formula  symmetry  case  measured  theory  result
L10 iron platinum  P4/mmm  +1.5% shear deformation between [110] and [001]  FePt (P4/mmm): ordered moment 2.8 μB (for Fe, by neutron diffraction, on a bulk sample)  r2SCAN  DOS within ~0.2 eV of E<sub>F</sub> 0.618 states/eV per atom; average band velocity magnitude at E<sub>F</sub> 5.313 10⁵ m/s; spin polarization near E<sub>F</sub> -55.01 %; largest atomic spin magnetic moment 3.241 Bohr magnetons; elastic strain energy 0.918 meV atom⁻¹; shear stress 1.469 GPa
Ta5Hf3  P4/mmm  -  -  PET-OMAD-S (machine-learned potential)  stiffness matrix element C44 32.35 GPa; ν<sub>VRH</sub> 0.415; polycrystalline longitudinal sound velocity 3.165 km/s; transverse acoustic velocity v<sub>T</sub> in polycrystalline form 1.208 km/s; θ<sub>D</sub>^el 152.9 K
Cd<sub>4</sub>S<sub>3</sub>Se  P3m1  -  -  PBEsol  cell volume per atom 26 Å3/atom
Mg<sub>2</sub>CdZnTe<sub>4</sub>  Cm  uniaxially strained by -1% along [001]  -  PBEsol  harmonic mean of the directional hole effective masses 0.325 m_e